| Compound | Symmetry | Case | experiment | Theory | Remark | Result |
|---|---|---|---|---|---|---|
| cubic Bi1 O1 Sc3 | #221 | - | - | DFT (r2SCAN) | - | near-Fermi-level density of states (DOS, window half-width ≈ 0.2 eV) 1.115 states/eV per atom |
| orthorhombic Al3 Ti2 W1 | #65 | - | - | mBEEF | - | near-Fermi-level density of states (DOS, window half-width ≈ 0.2 eV) 0.665 states/eV per atom |
| trigonal C2 Cr3 N3 Ta2 | #156 | - | - | WC | - | near-Fermi-level density of states (DOS, window half-width ≈ 0.2 eV) 0.253 states/eV per atom |
| trigonal Ga2 La1 Mg1 Ni2 | #164 | - | - | DFT (LDA) | - | near-Fermi-level density of states (DOS, window half-width ≈ 0.2 eV) 0.605 states/eV per atom |
| rhombohedral Hf1 N4 Ti2 Zr1 | #160 | under 6 GPa | - | DFT-PBEsol | - | near-Fermi-level density of states (DOS, window half-width ≈ 0.2 eV) 0.328 states/eV per atom |
| orthorhombic Ba1 Pd2 Zn1 | #59 | - | - | TM | doubtful | near-Fermi-level density of states (DOS, window half-width ≈ 0.2 eV) 0.414 states/eV per atom |
| Heusler MnCo₂Sb | - | - | - | DFT-PBEsol | - | near-Fermi-level density of states (DOS, window half-width ≈ 0.2 eV) 0.745 states/eV per atom; Fermi-surface average of v_F 2.685 10⁵ m/s; spin polarization near the Fermi level -41.84 %; largest single-site spin moment (m_max) 3.410 μB; spin-orbit-induced magnetic anisotropy energy (positive for an easy axis) 0.000 meV per atom; magnetocrystalline anisotropy constant K (K > 0 for an easy axis) 0.000 MJ/m³ |
| Hf2SnO | Cc | - | - | MS-B86bl | - | near-Fermi-level density of states (DOS, window half-width ≈ 0.2 eV) 0.273 states/eV per atom |
| Ru4NiAl5 | C2/m | -1.5% uniaxial strain along [010] | - | DFT-PBEsol | - | near-Fermi-level density of states (DOS, window half-width ≈ 0.2 eV) 0.538 states/eV per atom; strain energy 2.823 meV per atom; σ (uniaxial, tension positive) -4.635 GPa |
| Sc3CoGa3Ge2 | P-62m | +1.5% uniaxial strain along [1-100], other dimensions held | - | r²SCAN+rVV10 | - | near-Fermi-level density of states (DOS, window half-width ≈ 0.2 eV) 0.290 states/eV per atom; strain energy 2.193 meV per atom; σ (uniaxial, tension positive) 2.776 GPa |
| monoclinic Ag1 Cu1 Ga4 Pt2 | #6 | constrained to the Pt₂AgAuGa₄ lattice | - | hybrid DFT (HSE06) | - | near-Fermi-level density of states (DOS, window half-width ≈ 0.2 eV) 0.220 states/eV per atom |
| trigonal Mo1 S5 Se1 Sn2 | #156 | - | - | vdW-DF3-opt2 | - | near-Fermi-level density of states (DOS, window half-width ≈ 0.2 eV) 0.174 states/eV per atom |
| hexagonal Au1 Ca1 Sb1 | #186 | - | - | DFT (r2SCAN) | doubtful: the average over energy may be far from the value at the Fermi level itself, and can even change the other way | near-Fermi-level density of states (DOS, window half-width ≈ 0.2 eV) 0.052 states/eV per atom |
| trigonal Sb4 Ti1 Zr3 | #156 | - | - | DFT (r2SCAN) | - | near-Fermi-level density of states (DOS, window half-width ≈ 0.2 eV) 0.466 states/eV per atom; modulus of rigidity (Hill average) 49.54 GPa; isotropic Young's modulus in the Voigt–Reuss–Hill (VRH) scheme 127.1 GPa; C11 135.2 GPa; C12 69.40 GPa; C13 80.44 GPa |
| cubic Co1 V1 | #221 | under uniaxial strain of +0.5% in the [110] direction | - | LAK | - | near-Fermi-level density of states (DOS, window half-width ≈ 0.2 eV) 0.349 states/eV per atom; Fermi-surface average of v_F 2.633 10⁵ m/s; spin polarization near the Fermi level 76.01 %; largest single-site spin moment (m_max) 1.777 μB; strain energy 0.232 meV per atom; σ (uniaxial, tension positive) 1.409 GPa |
| trigonal Se4 Te2 Ti1 W2 | #156 | - | - | DFT (LDA) | - | near-Fermi-level density of states (DOS, window half-width ≈ 0.2 eV) 0.425 states/eV per atom |
| B2 iron monoaluminide | - | - | ordered moment = 0 μB (for Fe) | AM05 | - | near-Fermi-level density of states (DOS, window half-width ≈ 0.2 eV) 1.138 states/eV per atom; Fermi-surface average of v_F 3.115 10⁵ m/s; spin polarization near the Fermi level -71.55 %; largest single-site spin moment (m_max) 0.700 μB |
| tetragonal Pt1 Rh1 Sc1 Sn1 | #119 | - | - | DFT (LDA) | - | near-Fermi-level density of states (DOS, window half-width ≈ 0.2 eV) 0.481 states/eV per atom; Fermi-surface average of v_F 2.715 10⁵ m/s |
| hexagonal Ge1 Ir1 Ti1 | #189 | - | - | LAK | - | near-Fermi-level density of states (DOS, window half-width ≈ 0.2 eV) 0.611 states/eV per atom |
| monoclinic Hf1 Sb1 Te4 | #12 | - | - | rev-vdW-DF2 | - | near-Fermi-level density of states (DOS, window half-width ≈ 0.2 eV) 0.453 states/eV per atom |
| tetragonal Mo8 Ta1 | #139 | +1% (100) biaxial strain | - | DFT-PBEsol | - | near-Fermi-level density of states (DOS, window half-width ≈ 0.2 eV) 0.565 states/eV per atom; strain energy 4.714 meV per atom; avg. in-plane stress (+ = tension) 5.038 GPa |
| trigonal Bi2 Mn1 O6 | #162 | - | - | DFT-PBEsol | - | near-Fermi-level density of states (DOS, window half-width ≈ 0.2 eV) 0.461 states/eV per atom; spin polarization near the Fermi level 17.24 %; largest single-site spin moment (m_max) 2.224 μB |
| Sr2Pd4As3 | I-4m2 | -1% biaxial strain in the (001) plane | - | DFT (r2SCAN) | - | near-Fermi-level density of states (DOS, window half-width ≈ 0.2 eV) 0.445 states/eV per atom; strain energy 1.940 meV per atom; avg. in-plane stress (+ = tension) -1.320 GPa |
| cubic F6 Nb1 Zr1 | #225 | constrained to the TiNbF₆ lattice | - | DFT (LDA) | doubtful: a missing or small moment may come from starting with too little spin, or none | near-Fermi-level density of states (DOS, window half-width ≈ 0.2 eV) 0.894 states/eV per atom |